PBEsol+DMFT predicts that NbHf2CrN4 [C2/m, No. 12] has a largest lasting moment of a d shell in the paramagnet of 2.224 μB and a largest instantaneous moment of a d shell of 2.628 μB.
GGA-PBEsol predicts that Ga2Cu2Ca2Ba [R-3m, No. 166] has a density of states within about 0.2 eV of the Fermi level of 0.768 states/eV per atom.
MN15-L gives tetragonal IrTi (-1.6% uniaxial strain along [110]) a density of states within about 0.2 eV of the Fermi level of 0.918 states/eV per atom and a mean Fermi velocity of 4.480 10⁵ m/s.
WC predicts that Zn3BeSe2Te2 [Pmm2, No. 25] (remark: doubtful: it includes the strain energy of another functional's geometry) has an energy of formation of -0.5 eV per atom.
PET-OMat-S (machine-learned potential) predicts that NiMn3 [I4/mmm, No. 139] has a shear modulus (Hill average) of 85.72 GPa, a Young's modulus (Hill average) of 210.6 GPa, an elastic constant C11 of 189.8 GPa, an elastic constant C12 of 96.96 GPa, an elastic constant C13 of 101.5 GPa and an elastic constant C33 of 182.2 GPa.
LDA gives Ru (ruthenium metal) a volume of 13 Å³ per atom. As measured, it has a volume of 13.55 Å³/atom (diffraction).
LDA predicts that Y2P [P4/nmm] has a volume of 22 Å³ per atom.
r²SCAN gives Co2ZrSi2 [I4/mmm] a volume of 13 Å³ per atom.
rVV10 predicts that ErSBr [Pmmn] has a density of 5.371 g/cm³, a mean distance to the nearest neighbour of 2.752 Å, a lattice constant a of 4.093 Å, a lattice constant b of 5.375 Å, a lattice constant c of 7.848 Å and a mean distance from the S site to its 4 nearest neighbours of 2.735 Å. In the lab, ErSBr (Pmmn) shows a density of 5.39 g/cm³ (FeOCl type, X-ray density).
r²SCAN predicts that Nb2Se3 [P21/m, No. 11] (+2.4% biaxial strain in the (100) plane) has a lattice constant a of 6.537 Å, a lattice constant b of 3.554 Å, a lattice constant c of 9.506 Å, a density of 6.582 g/cm³, a mean distance to the nearest neighbour of 2.584 Å and a shortest distance from Se to its first shell of neighbours of 2.516 Å. In the lab, Nb2Se3 (P21/m) shows a = 6.503, b = 3.434, c = 9.215 Å (diffraction, on the paper's own axes). In the lab, unstrained Nb2Se3 (Mo2S3 type, P21/m) shows a density of 7.012 g/cm³ (X-ray density, X-ray diffraction).
GGA-PBEsol predicts that Sn4PdNiOs2Ta4 [I-4, No. 82] (+3% biaxial strain in the (001) plane, other dimensions held) (remark: doubtful) has a hole mass (harmonic mean over directions) of 0.456 m_e.
r2SCAN+rVV10 gives PtFeHf2Sb2 [I-42d, No. 122] (remark: doubtful) a mean electron mass of 1.87 electron masses.
EAM (force field) gives Ni3W [P21/m, No. 11] (remark: doubtful: it relaxed to a cell whose proportions differ from the given one's by over 8%; without LO-TO splitting) a top optical phonon of 333 cm⁻¹.
r²SCAN predicts that Ti3TaNb2GeSi2 [Ima2] has a density of 7.375 g/cm³, a mean distance to the nearest neighbour of 2.589 Å, a lattice constant a of 7.106 Å, a lattice constant b of 11.86 Å and a lattice constant c of 6.833 Å.
HSE06+D3 gives HfSnPtSe6 [R3] (at 3 GPa) a computed smallest direct gap of 1.693 eV.
TM gives V3Nb2Al [P4/mmm] a density of states within about 0.2 eV of the Fermi level of 0.976 states/eV per atom.
PET-OMAD-S (machine-learned potential) predicts that rocksalt yttrium mononitride [Fm-3m, No. 225] (+1% uniaxial strain along [001]) has an energy relative to the unstrained cell of 1.272 meV/atom and a uniaxial stress, positive in tension of 2.814 GPa.
rev-vdW-DF2 predicts that InAgP2SeS5 [P1, No. 1] (remark: doubtful) has a hole mass (harmonic mean over directions) of 0.985 m_e.
GGA-PBEsol predicts that Mn6Zr2B [Fm-3m, No. 225] (spins parallel) has a computed band gap of 0.0 eV.
GGA-PBEsol gives SnNa2MgTe4 [I-4, No. 82] a density of 4.028 g/cm³, a mean distance to the nearest neighbour of 2.850 Å, a lattice constant a of 7.432 Å and a mean distance from the Te site to its 4 nearest neighbours of 2.946 Å.
N12 gives Co8WTiTa2 [P-4m2, No. 115] (at 2 GPa) a net moment of 0.2 μB per atom.
WC predicts that Bi2Al2Au5Co [P3m1, No. 156] (on the lattice of CoAu5In2Bi2) has a computed band gap of 0.0 eV.
r2SCAN+D3(BJ) gives CH3N3O2Se [P-1, No. 2] (+0.8% biaxial strain in the (010) plane) a volume of 12 Å³ per atom.
GGA-PBEsol gives Mn2NiMoO6 [R3] (remark: doubtful) a net moment of 0.7 μB per atom.
r2SCAN+D3(BJ) gives C2H5N3O3 [Cc, No. 9] (at 2 GPa) a volume of 7 Å³ per atom. Experiment gives C2H5N3O3 (Cc) at ambient pressure a volume of 8.42 Å³/atom (77 K, diffraction).
GGA-PBEsol predicts that SnLi2I4 [P1, No. 1] (P1 order with 62% unlike pairs) has a volume of 33 Å³ per atom.
GGA-PBEsol predicts that SnSc3N2 [P63/mmc, No. 194] (at 6 GPa) has a reflectance at 589 nm of 53.28 %, a refractive index at 589 nm of 2.789, a refractive index at 193 nm of 1.692 and an extinction coefficient at 193 nm of 1.882.
GGA-PBEsol predicts that Zn2CaRb2S4 [C2/m, No. 12] has a bulk modulus of 33 GPa.
vdW-DF3-opt1 gives GaCoMoC [P-3m1, No. 164] a density of states within about 0.2 eV of the Fermi level of 0.429 states/eV per atom.
HSE06+D3 gives HP1-silicon disulfide [P21/c, No. 14] (+1.2% shear strain between [010] and [100]) a mean electron mass of 0.64 electron masses.
HSE06 gives AuPbF5 [P-1, No. 2] (remark: without LO-TO splitting) a top optical phonon of 587 cm⁻¹.
TM gives S (sulphur) [P-1, No. 2] (at 1 GPa) an onset of strong absorption (10 per μm) of 2.637 eV, a reflectance at 589 nm of 23.74 %, a refractive index at 589 nm of 2.901, an extinction coefficient at 589 nm of 0.008, a refractive index at 193 nm of 2.009 and an extinction coefficient at 193 nm of 0.931. Experiment gives S (Fddd) at ambient pressure a refractive index of 2.038 (native sulphur).